First-principles data

Task: estimate the GGA-PBE result for cubic sodium selenoantimonate.
Answer: mean atomic volume 27.1 Å^3/atom
Measurements on it find a volume of 26.38 Å³/atom (diffraction).

Task: estimate the PET-OMat-S (machine-learned potential) result for PtCu3Al8 (C222) (-0.75% biaxial strain in the (001) plane).
Answer: mean atomic volume 15.2 Å^3/atom

Q: What does SevenNet-l3i5 (machine-learned potential) give for Os₂ScY₄Mg (R-3m)?
A: The mean atomic volume is 22.7 Å^3/atom.

Task: estimate the SevenNet-0 (machine-learned potential) result for rock-salt calcium sulfide (Fm-3m) (pressure: 0.5 GPa).
Answer: mean atomic volume 23.1 Å^3/atom
Measurements on CaS (Fm-3m) at ambient pressure find a volume of 23.03 Å³/atom (diffraction).